HSE06 gives AuLiO2Te2Y2 (P-4m2, No. 115) (+0.8% axial strain in the [100] direction) a V/N of 19.8 A^3/atom.
GFN1-xTB (tight binding) gives pilsenite (Bi4Te3) a V/N of 31.4 A^3/atom. Experiment gives it a volume of 34.22 Å³/atom (diffraction).
LDA predicts that SnTi2 (P-62m, No. 189) has a V/N of 17.7 A^3/atom. In the lab, SnTi2 (P63/mmc) shows a volume of 17.81 Å³/atom (diffraction).
PBEsol predicts that CdMg2S4Zn (I-42m, No. 121) has a V/N of 22.2 A^3/atom.
HSE06 gives N5NbTa2V2 (P3m1, No. 156) a V/N of 9.8 A^3/atom.
MS-B86bl gives CuRuSn (P4/nmm, No. 129) a V/N of 15.2 A^3/atom.
SOGGA gives HgSe4Sn2Zn (C2/m, No. 12) a V/N of 22.9 A^3/atom.
PET-OMAD-S (machine-learned potential) predicts that BiCuHfS4 (Imma, No. 74) has a V/N of 21.3 A^3/atom.
MS2 gives BeZnS2 (R3m) (-1.6% biaxial strain in the (0001) plane) a V/N of 16.4 A^3/atom.
PBEsol predicts that A15 Mo3Si (Pm-3n, No. 223) has a V/N of 14.4 A^3/atom. As measured, it has a volume of 14.58 Å³/atom (diffraction).
MACE-MPA-0 (machine-learned potential) predicts that As2Ga5P3 (Cm, No. 8) has a V/N of 21.9 A^3/atom.
N12 gives AsGa2In2P2Sb (P2, No. 3) a V/N of 25.1 A^3/atom.